Computed values

According to DFT-HSE06, CdNaF3 (R3c) has a calculated smallest direct gap of 5.59 eV. According to DFT-HSE06, InZnAgSe3 (Cm) has a calculated smallest direct gap of 0.95 eV. According to DFT-HSE06, CuNaSe (P4/nmm) has a calculated smallest direct gap of 1.22 eV. According to DFT-HSE06, zinc blende copper(I) chloride (F-43m) has a calculated smallest direct gap of 2.35 eV, a volumetric mass density of 4.07 g/cm3 and an energy relative to competing phases of -87 meV atom⁻¹. When it is measured, the band gap is 3.4 eV (0 K) and the density is 4.14 g/cm³ (cubic, 298 K). According to DFT-HSE06, magnesium hexafluorotitanate (MgTiF6) (R-3) has a calculated smallest direct gap of 7.05 eV. At the DFT-HSE06 level, Y2Ti2O7 (P21) shows a calculated smallest direct gap of 4.74 eV. At the DFT-HSE06 level, NbCu2NaS4 (P-42m) shows a calculated smallest direct gap of 3.06 eV. At the DFT-HSE06 level, ScTl2NaBr6 (Fm-3m) shows a calculated smallest direct gap of 4.37 eV. According to HSE06+D3, tin diselenide (SnSe2) (P42/nmc) has a calculated smallest direct gap of 1.15 eV, a volumetric mass density of 5.48 g/cm3 and an energy relative to competing phases of 74 meV atom⁻¹. In the lab, SnSe2 (CdI2 type (C6), P-3m1) shows a smallest direct gap of 1.62 eV (direct transition, optical absorption). In the lab, SnSe2 (trigonal, P-3m1) shows a density of 6.01 g/cm³. According to DFT-HSE06, thorium diselenide (ThSe2) (Amm2) has a calculated smallest direct gap of 0.87 eV. At the DFT-HSE06 level, GaInS3 (R3m) shows a calculated smallest direct gap of 2.04 eV. Experiment gives GaInS3 (P61) a band gap of 2.73 eV (imaging spectroscopic ellipsometry). According to DFT-HSE06, GaScN2 (Pmc21) has a calculated smallest direct gap of 3.72 eV. According to DFT-HSE06, Mg4YbS5 (R-3m) has a calculated smallest direct gap of 2.04 eV. At the DFT-HSE06 level, Mg4SrBaN4 (P-3m1) shows a calculated smallest direct gap of 2.18 eV. According to DFT-HSE06, WO2Cl2 (Fmm2) has a calculated smallest direct gap of 3.62 eV. In experiments on WO2Cl2 (Cc), the band gap is 2.8 eV (UV-vis diffuse reflectance). At the DFT-HSE06 level, SrSiS3 (Cmce) shows a calculated smallest direct gap of 4.22 eV. At the DFT-HSE06 level, HfMgF6 (R-3) shows a calculated smallest direct gap of 9.91 eV. At the HSE06+D3 level, CdAs2 (Pna21) shows a calculated smallest direct gap of 1.75 eV and a volumetric mass density of 5.53 g/cm3. In the lab, CdAs2 (tetragonal, I4122) shows a density of 5.88 g/cm³. At the r²SCANh level, NbTaBaO6 (Pc) shows a calculated smallest direct gap of 4.65 eV and a volumetric mass density of 6.79 g/cm3. According to DFT-HSE06, AgCuS (Cmme) has a calculated smallest direct gap of 1.84 eV. As measured, AgCuS (room-temperature orthorhombic (beta), Cmc21) has a band gap of 1.25 eV (powder, 300 K, diffuse reflectance). At the DFT-HSE06 level, sodium tetrafluoroaluminate (NaAlF4) (Cmcm) shows a calculated smallest direct gap of 9.19 eV. According to DFT-HSE06, Au2ZnO4 (P21/c) has a calculated smallest direct gap of 2.72 eV. According to r²SCAN+rVV10, K2Sn3S6 (C2/m) has a calculated smallest direct gap of 0.99 eV. According to DFT-HSE06, AlMgSbTe (Pmn21) has a calculated smallest direct gap of 2.33 eV.